Simulation summary

- Ag2Li2Ta3NbO12 (space group R3), -0.8% biaxial strain in the (0001) plane: PBE calculated lowest direct bandgap 2.033 eV
- CuPt-ordered Ga2PAs (space group R3m): MS2 calculated lowest direct bandgap 1.501 eV; vs experiment: GaP0.5As0.5 (alloy, F-43m): smallest direct gap 2.04 eV (polycrystal, 1e+17 carriers per cm³, 300 K, electroreflectance)
- PbSnI₆ (space group R3), -2.4% uniaxial strain along [11-20]: GW (G0W0 from PBE) calculated lowest direct bandgap 1.711 eV
- Li2O (space group Pn-3m): HSE06 calculated lowest direct bandgap 4.755 eV
- PbSe2O5 (space group P21/c), -1.5% uniaxial strain along [010], other dimensions held: HSE06@PBE calculated lowest direct bandgap 4.520 eV
- MoSeTe (space group P3̄m1): r2SCAN+rVV10 calculated lowest direct bandgap 1.209 eV
- Na₃ZnYSe₄ (space group P4̄3m): LDA calculated lowest direct bandgap 1.425 eV
- ordered Ga₀.₈Al₀.₂As (space group I4̄): WC calculated lowest direct bandgap 0.586 eV; vs experiment: Ga0.8Al0.2As (alloy, F-43m): band gap 1.7 eV (film, host layers of quantum well solar cell)
- BaSr₂Sn₃O₉ (space group P3̄m1): HSE06@PBE calculated lowest direct bandgap 3.221 eV
- ordered Mg₀.₅Zn₀.₅O (space group P6̄m2): PBE+U calculated lowest direct bandgap 1.925 eV; vs experiment: Mg0.5Zn0.5O (alloy, P63mc): band gap 4.5 eV (film)
- ordered Hf₀.₅Zr₀.₅O₂ (space group P4/nbm): HSE06@PBE calculated lowest direct bandgap 5.744 eV
- InAlPSb (space group Pmm2): HSE06@PBE calculated lowest direct bandgap 0.842 eV